First-principles data

Crystal  Space group  System  Theory  Remark  Result  measured
AlInO₃(100) surface  C2/m  12.8 Å film  PBE+D3(BJ)  -  E_vac − E_VBM 6.78 eV  -
LuY₂LaO₆(11-20) surface  P3m1  5.5 Å film  SevenNet-l3i5 (machine-learned potential)  -  specific surface energy 1.18 J/m2  -
iron monoboride (FeB)  I4₁/amd  -  PET-OMat-S (machine-learned potential)  -  V/N 8.0 Å3/atom  FeB (Pnma): volume = 8.23 Å³/atom (300 K, diffraction)
SiMoN₂H₄  Amm2  2D slab, 2 layers  HSE06@PBE  -  electron affinity (EA) 3.97 eV  -
In3AlN4  P3m1  (11-20) surface, 3.4 Å film  DFT (PBEsol)  -  E_vac − E_VBM 5.59 eV  -
GaAsP₂  Cm  2D slab, 2 layers  PBE+D3(BJ)  doubtful  vacuum work function 5.59 eV  -
Au₄Br₃Cl  Imm2  -  PBE+D3(BJ)  -  V/N 27.1 Å3/atom  -
ZnMgO₂  Cm  indium atom occupying a zinc lattice site (In_Zn) (site 2 of 3), 1 in 9  DFT (PBEsol)  -  cell parameter a 10.79 angstrom; b-axis length 3.263 angstrom; c-axis lattice parameter 9.147 angstrom; ⟨d⟩ from the doped site to its 4 NNs 2.106 angstrom; per-atom volume change ΔV/V0 2.434 %  -
AlInN₂  P3m1  neutral missing indium atom (v_In) (site 1 of 3), 36-atom cell, from the pure elements  MACE-MPA-0+D3(BJ) (machine-learned potential)  -  E_form 5.50 eV  -
germanium-IV  -  -  PW91  -  calculated electronic band gap 0.00 eV  -
CuSnO₂  P4mm  -  PBE+D3(BJ)  -  V/N 15.1 Å3/atom  -
ZnBe₃S₂Te₂  R3m  -  DFT (PBE)  -  elastic stiffness constant C13 30.46 GPa; elastic stiffness constant C33 140.2 GPa; elastic stiffness constant C44 36.83 GPa; polycrystalline Poisson's ratio ν (Hill average) 0.240; polycrystalline longitudinal elastic wave velocity vl 5.299 km/s; transverse elastic wave velocity in the polycrystal 3.097 km/s  -
CoMnB₄  Pmm2  -  DFT (PBEsol)  -  B0 286 GPa  -
Sn₂GeSi  Pmm2  antimony atom occupying a germanium lattice site (Sb_Ge), 25% Sb  PBE+D3  -  density of states N(E) averaged over approximately EF ± 0.4 eV 0.180 states/eV per atom  -
metallic silver (Ag)  R-3m  (0001) slab, 14.2 Å film  DFT (PBEsol)  -  density of states N(E) averaged over approximately EF ± 0.2 eV 0.292 states/eV per atom  -
2H-tungsten(IV) sulfide  -  2D slab, 1 layer  PBE0@PBE  -  E_vac − E_VBM 6.28 eV  WS2 (R3m): ionisation energy = 5.74 eV (film, 1 layer)